Computed values

Q: What does r2SCAN give for Cu3ScAl2O6 in C2/m, monoclinic?
A: The S-wave velocity of the polycrystalline material is 3.826 km/s and the Debye temperature from elastic wave velocities is 576.5 K.

Q: What does PET-MAD-S 1.6 (machine-learned potential) give for Ti2IrRh3Sn2 in C222, orthorhombic?
A: The S-wave velocity of the polycrystalline material is 2.579 km/s and the Debye temperature from elastic wave velocities is 343.9 K.

Task: estimate the SevenNet-0 (machine-learned potential) result for Hf3Ge3N8 in R-3m, rhombohedral.
Answer: S-wave velocity of the polycrystalline material 3.054 km/s and Debye temperature from elastic wave velocities 447.8 K

Task: estimate the PBEsol result for ordered NbSe0.75S0.25 in P-6m2, hexagonal.
Answer: S-wave velocity of the polycrystalline material 3.386 km/s and Debye temperature from elastic wave velocities 437.0 K

Task: estimate the PBEsol result for AlGaV2O8 in Cm.
Answer: S-wave velocity of the polycrystalline material 4.163 km/s and Debye temperature from elastic wave velocities 623.8 K

Q: What does SG4 give for Mn2FeNi in Pmm2, orthorhombic?
A: The S-wave velocity of the polycrystalline material is 4.036 km/s and the Debye temperature from elastic wave velocities is 618.0 K.

Task: estimate the PBEsol result for ordered Sr0.5Ca0.5ZnCl4 in I-4, tetragonal.
Answer: S-wave velocity of the polycrystalline material 2.171 km/s and Debye temperature from elastic wave velocities 252.7 K

Task: estimate the PBEsol result for Y2PdAg in Amm2, orthorhombic.
Answer: S-wave velocity of the polycrystalline material 1.888 km/s and Debye temperature from elastic wave velocities 223.7 K

Q: What does LDA give for ordered Zn0.5Cd0.5S0.25Se0.5Te0.25 in Amm2, orthorhombic?
A: The S-wave velocity of the polycrystalline material is 1.980 km/s and the Debye temperature from elastic wave velocities is 226.0 K.

Q: What does PET-MAD-S 1.6 (machine-learned potential) give for Sr2CaSnTe2Se2 in P2/m, monoclinic?
A: The S-wave velocity of the polycrystalline material is 2.356 km/s and the Debye temperature from elastic wave velocities is 244.7 K.

Task: estimate the PBEsol result for MgCdHg2S4 in Cm.
Answer: S-wave velocity of the polycrystalline material 1.709 km/s and Debye temperature from elastic wave velocities 197.8 K

Task: estimate the PBEsol result for TiNi6Cd in P4/mmm.
Answer: S-wave velocity of the polycrystalline material 3.039 km/s and Debye temperature from elastic wave velocities 444.6 K

Q: What does r2SCAN give for Pb3ZnSeTe3 in Cm, monoclinic?
A: The S-wave velocity of the polycrystalline material is 1.312 km/s and the Debye temperature from elastic wave velocities is 135.2 K.

Q: What does PBEsol give for Mg2AsN3 in Cmc21, orthorhombic?
A: The S-wave velocity of the polycrystalline material is 4.302 km/s and the Debye temperature from elastic wave velocities is 622.6 K.

Task: estimate the PET-OMat-S (machine-learned potential) result for SrCa2TeSe2 in Cm, monoclinic.
Answer: S-wave velocity of the polycrystalline material 2.524 km/s and Debye temperature from elastic wave velocities 267.4 K

Experiment gives CsI (CsCl structure, Pm-3m) a transverse speed of sound of 1.267 km/s (polycrystal, derived from elastic constants and density, VRH average). Experiment gives CsI (Pm-3m) a Debye temperature of 102 K.
Task: estimate the r2SCAN result for rocksalt cesium iodide.
Answer: S-wave velocity of the polycrystalline material 1.094 km/s and Debye temperature from elastic wave velocities 93.45 K

Task: estimate the GFN1-xTB (tight binding) result for B2PN in P-4m2, tetragonal.
Answer: S-wave velocity of the polycrystalline material 7.823 km/s and Debye temperature from elastic wave velocities 1240 K

Task: estimate the rVV10 result for ordered Mg1.5Zn0.5SnO3 in Pm, monoclinic.
Answer: S-wave velocity of the polycrystalline material 2.981 km/s and Debye temperature from elastic wave velocities 418.7 K

Q: What does PBEsol give for ordered Sn0.25Si0.75O2 in Immm, orthorhombic?
A: The S-wave velocity of the polycrystalline material is 5.384 km/s and the Debye temperature from elastic wave velocities is 858.5 K.

Task: estimate the PET-OMat-S (machine-learned potential) result for ordered BaAl1.5Ga0.5Se4 in Pm, monoclinic.
Answer: S-wave velocity of the polycrystalline material 1.860 km/s and Debye temperature from elastic wave velocities 197.8 K

Q: What does PET-MAD-S 1.6 (machine-learned potential) give for ordered SrSe0.4S0.4Te0.2 in Cm, monoclinic?
A: The S-wave velocity of the polycrystalline material is 2.626 km/s and the Debye temperature from elastic wave velocities is 276.4 K.

Q: What does PET-OMat-S (machine-learned potential) give for Ta3Nb3As3SbP2 in C2?
A: The S-wave velocity of the polycrystalline material is 3.026 km/s and the Debye temperature from elastic wave velocities is 384.1 K.

When Te (P3121) is measured, the Debye temperature is 153 K (low temperature limit). When Te (P3221) is measured, the transverse speed of sound is 1.41 km/s (polycrystal, 98% dense, ultrasonic pulse-echo).
Q: What does r2SCAN give for tellurium in R-3, rhombohedral?
A: The S-wave velocity of the polycrystalline material is 1.340 km/s and the Debye temperature from elastic wave velocities is 131.8 K.

Q: What does PBEsol give for TiW2Mo2C5 in P3m1, trigonal?
A: The S-wave velocity of the polycrystalline material is 4.342 km/s and the Debye temperature from elastic wave velocities is 661.0 K.

Task: estimate the PBEsol result for TiPd3Zn2 in P4/mmm.
Answer: S-wave velocity of the polycrystalline material 2.499 km/s and Debye temperature from elastic wave velocities 345.5 K

Q: What does PET-OMAD-S (machine-learned potential) give for LuInB2O6 in R-3?
A: The S-wave velocity of the polycrystalline material is 3.011 km/s and the Debye temperature from elastic wave velocities is 451.0 K.

Task: estimate the PET-OMat-S (machine-learned potential) result for Zr3Ru6Sn2Ge in Immm, orthorhombic.
Answer: S-wave velocity of the polycrystalline material 3.161 km/s and Debye temperature from elastic wave velocities 412.1 K

Q: What does EAM (force field) give for Zr8Co3Ni in P422, tetragonal?
A: The S-wave velocity of the polycrystalline material is 2.243 km/s and the Debye temperature from elastic wave velocities is 286.8 K.

Task: estimate the MACE-MPA-0 (machine-learned potential) result for Ag2CdGeTe3Se in Cm, monoclinic.
Answer: S-wave velocity of the polycrystalline material 1.399 km/s and Debye temperature from elastic wave velocities 147.9 K

Q: What does MACE-MPA-0 (machine-learned potential) give for PdPt2Sn4 in Cm, monoclinic?
A: The S-wave velocity of the polycrystalline material is 1.619 km/s and the Debye temperature from elastic wave velocities is 195.9 K.

Task: estimate the PBEsol result for ordered Mg0.5Hg0.5SiAs1.5P0.5 in P1, triclinic.
Answer: S-wave velocity of the polycrystalline material 2.526 km/s and Debye temperature from elastic wave velocities 296.4 K

Task: estimate the SevenNet-0 (machine-learned potential) result for Cd6Te4SSe in Cm, monoclinic.
Answer: S-wave velocity of the polycrystalline material 1.384 km/s and Debye temperature from elastic wave velocities 144.4 K